Computed values

With PBEsol, we obtain for CoFe₃Nb₂ (P6₃/mmc) (at 12 GPa) a calculated energy gap of 0.00 eV.

Calculations on GeO₂Sr₂Te₂ (C2/m) (at 6 GPa) with B3PW91 yield a calculated energy gap of 1.84 eV.

Measurements on SSeW (P3m1) find an optical gap of 1.89 eV (film, 1 layer, 4 K, reflectance contrast and photoluminescence). With GLLB-SC, we obtain for SSeW (P-6m2) (-0.5% biaxial strain in the (0001) plane) a calculated energy gap of 1.24 eV.

Calculations on ordered Rb₀.₇₅K₀.₂₅InAsH (R3m) with HSE06 yield a calculated energy gap of 1.51 eV.

Calculations on V2NbCu3 (P4/mmm) (on the lattice of V2NbIr3) with HSEsol yield a calculated energy gap of 0.00 eV.

With r2SCAN, we obtain for ordered Hf₁.₅Ti₁.₅Ni₂Zn (I4/mmm) (I4/mmm order with 100% unlike pairs) a calculated energy gap of 0.00 eV.

With r2SCAN+D3(BJ)-ATM, we obtain for C₂Cl₄N₃P (Cmcm) (at 4 GPa) a calculated energy gap of 3.68 eV.

Calculations on Be₅Fe (F-43m) (+3% uniaxial strain along [001]) with HSE06 yield a calculated energy gap of 0.00 eV.

Calculations on half-Heusler MgCuSb (F-43m) with r2SCAN yield a calculated energy gap of 0.00 eV.

With N12, we obtain for ScNi2Si3 (I4/mmm) (+3% uniaxial strain along [100]) a calculated energy gap of 0.00 eV.

Calculations on sodium tetrathioarsenate (I-42m) (on the lattice of Ag3AsS4) with evGW@r2SCAN yield a calculated energy gap of 5.42 eV.

With HSE06, we obtain for caesium arsenate (Imm2) a calculated energy gap of 4.92 eV.

In the lab, unstrained InSe (P-6m2) shows a band gap of 1.31 eV (4 K, near-band-edge photoluminescence peak). Calculations on ε-InSe (P-6m2) (+1.2% uniaxial strain along [11-20]) with LDA yield a calculated energy gap of 0.16 eV.

Calculations on BaCaZnP2 (Cmc21) with GLLB-SC yield a calculated energy gap of 1.54 eV.

With rVV10, we obtain for Br₂H₂Si (C2/c) (at 6 GPa) a calculated energy gap of 4.00 eV.

Calculations on S₆SnTaTi (Cm) with HSE06 yield a calculated energy gap of 0.00 eV.

With rVV10, we obtain for CoCr₂Ge (P4/mmm) a calculated energy gap of 0.00 eV.

With r2SCAN, we obtain for Cd2LaRh (Cmcm) a calculated energy gap of 0.00 eV.

Calculations on B₄CCl₆O (R3m) (at 1 GPa) with HSE06+D3 yield a calculated energy gap of 5.34 eV.

Calculations on AgAlCu₂ (P4/mmm) with HSE06 yield a calculated energy gap of 0.00 eV.

Calculations on Ni₂Sc₂Zn (Immm) (-2.25% biaxial strain in the (010) plane, other dimensions held) with PBEsol+DMFT yield a calculated energy gap of 0.00 eV.

Calculations on N₂PbSiSn₄ (P2/m) with r2SCAN yield a calculated energy gap of 0.00 eV.

Calculations on CSi₃Sn₄ (Amm2) (+1% biaxial strain in the (001) plane) with PBEsol yield a calculated energy gap of 0.00 eV.

Calculations on Y3ZrIr2Rh2 (P4mm) with r2SCAN yield a calculated energy gap of 0.00 eV.